Calculated properties

We ran HSE on cubic F6KNRb2 (space group #225) and found that its computed smallest direct gap is 4.458 eV and its hole mass (harmonic mean over directions) is 2.214 m_e. Experimentally, unstrained CuNbO3 (C2/m) has a smallest direct gap of 2.09 eV (powder, diffuse reflectance). When monoclinic CuNbO3 (space group #14) (+1% (001) biaxial strain) is calculated with HSE12s, the computed smallest direct gap is 2.229 eV and the median energy of the optical transitions is 6.288 eV. When rhombohedral ordered Cd0.375Mg0.625Te (space group #160) is calculated with BEEF-vdW, the computed smallest direct gap is 1.380 eV. We ran HLE17 on monoclinic C5H8Se3 (space group #15) (lattice fixed to that of C5H8Te3) and found that its computed smallest direct gap is 2.069 eV.